[GGA-PBEsol] MnO in Cm, at 4 GPa: volume = 11.6 Å³ per atom; vs observed: MnO (Fm-3m) at ambient pressure: volume = 10.97 Å³/atom (diffraction)
[MACE-MPA-0 (machine-learned potential)] GaInMo2O8 in Imm2: volume = 11.9 Å³ per atom
[PBEsol+D3(BJ)] Na3SbTe4 in I-43m: enthalpy of formation = -0.48 eV atom⁻¹
[GGA-PBEsol] Ir2Co3PtFe2 in Pmmm: computed bandgap energy = 0.00 eV
[r2SCAN meta-GGA] AlCo3Sc2 in P63/mmc (remark: doubtful: a missing or small moment may come from starting with too little spin, or none): incompressibility = 148 GPa
[HSE06 hybrid DFT] rock-salt CoO (remark: not the ground state; doubtful: the run may have ended in a false, metastable or unconverged electronic or spin state): max. atomic spin moment ms = 2.706 μ_B; vs observed: ordered moment = 3.8 μB (NaCl type, for Co, extrapolated to 0 K)
[HSE06 hybrid DFT] MoFeSr2O6 in P4/mmm, P4/mmm order with 33% unlike pairs: computed bandgap energy = 0.00 eV; vs observed: MoFeSr2O6 (double perovskite, P4/mmm): band gap = 0 eV (metallic, no gap)
[r2SCAN+SOC] Sc2SbS in R-3m, on the lattice of Sc2BiS: D(E) averaged from about 0.2 eV below to about 0.2 eV above EF = 0.472 states/eV per atom
[DFT-LDA] NbI5 in P-1: me* = 1.42 m₀
[GGA-PBEsol] Ru3Ge in Fm-3m, on the lattice of Fe3Ge: average distance from each atom to its closest neighbor = 2.440 angstrom, avg. NN distance at the Ru site (8 neighbors) = 2.440 angstrom
[r2SCAN+D3(BJ)] Ge2Sn3S6Se4 in P3m1: volume = 22.9 Å³ per atom
[GGA-PBEsol] hexagonal ZrO, at 20 GPa: volume = 11.7 Å³ per atom; vs observed: ZrO (Fm-3m) at ambient pressure: volume = 12.33 Å³/atom (diffraction)
[r2SCAN meta-GGA] CuZnO2 in Pmmn: D(E) averaged from about 0.2 eV below to about 0.2 eV above EF = 0.699 states/eV per atom
[GGA-PBEsol] Ag2CoMgCs2S4 in C222: max. atomic spin moment ms = 2.142 μ_B, median optical excitation energy = 4.846 eV
[Stillinger-Weber (force field)] ZnHgCd2Te4 in Pm: G_Hill = 18.73 GPa, Young's modulus (Voigt–Reuss–Hill average) = 49.36 GPa, Poisson's ratio (Hill) = 0.318, longitudinal wave speed cL in a polycrystal = 3.308 km s⁻¹, polycrystalline transverse sound velocity = 1.709 km s⁻¹, elastic Debye temperature θD = 178.7 K
[r2SCAN meta-GGA] ZnHg2CdTe4 in P-4m2: volume = 33.6 Å³ per atom
[HSE12+SOC] V2Co in I4/mcm: computed bandgap energy = 0.00 eV
[GAM] Mo5Co4Nb in P4/mmm: volume = 14.3 Å³ per atom
[r2SCAN meta-GGA] Ga4NiCo2Ir in R-3m: polycrystalline transverse sound velocity = 2.684 km s⁻¹, elastic Debye temperature θD = 385.4 K
[r2SCAN meta-GGA] GaLi2RhSc4 in R-3m: volume = 18.5 Å³ per atom
[GGA-PBEsol] In3CuLu4 in P4/mmm: volume = 22.6 Å³ per atom
[r2SCAN meta-GGA] Cd2GaZr in I4/mmm: enthalpy of formation = -0.16 eV atom⁻¹
[evGW0@r2SCAN] CdIn2SiO6 in R3, +3% uniaxial strain along [0001]: computed bandgap energy = 2.84 eV
[HSE06 hybrid DFT] CuPS3 in P42/mnm, at 4 GPa: dilatation ΔV/V = -12.68 %